First-principles data

DFT (r2SCAN) predicts that InAu7O4 [C2/m, monoclinic] has a θD from elastic constants of 82.58 K.

DFT-LDA predicts that NiRu [P4/mmm, tetragonal] has a θD from elastic constants of 513.5 K.

DFT (PBEsol) gives scandium aluminate [R3c, rhombohedral] a θD from elastic constants of 779.9 K.

PET-MAD-S 1.6 (machine-learned potential) gives InGaBSb3 [Imm2] a θD from elastic constants of 254.7 K.

MACE-MPA-0 (machine-learned potential) predicts that In2Al2P3As [Pm, monoclinic] has a θD from elastic constants of 337.7 K.

DFT (PBEsol) predicts that CaNaO2 [P4/mmm] has a θD from elastic constants of 481.1 K.

r2SCAN+rVV10 predicts that Ga3P2As [P3m1, trigonal] has a θD from elastic constants of 412.7 K.

DFT (PBEsol) gives MgBe4SSe4 [Imm2] a θD from elastic constants of 411.0 K.

DFT (PBEsol) predicts that NaBiHf2O6 [R3] has a θD from elastic constants of 398.4 K.

MACE-MPA-0 (machine-learned potential) predicts that Ga4Al3As7 [Cm, monoclinic] (Cm ordering, 48% unlike pairs) has a θD from elastic constants of 321.3 K.

Experimentally, SiO2 (P3121) has a Debye temperature of 563 K (from elastic constants, acoustic-resonance spectroscopy). non-SCC DFTB (tight binding) gives α-quartz silica [P3_121, trigonal] a θD from elastic constants of 505.6 K.

PW91 gives LiLaAg2 [P4/mmm, tetragonal] a θD from elastic constants of 194.6 K.

DFT (r2SCAN) predicts that CdHgBe2S4 [P3m1, trigonal] has a θD from elastic constants of 299.9 K.

PET-MAD-S 1.6 (machine-learned potential) predicts that tetragonal tin monophosphide has a θD from elastic constants of 305.6 K.

SevenNet-l3i5 (machine-learned potential) gives Al7P4As2Sb [Cm, monoclinic] a θD from elastic constants of 390.5 K.

DFT (PBE) predicts that TiAgAl2 [P4/mmm, tetragonal] has a θD from elastic constants of 434.3 K.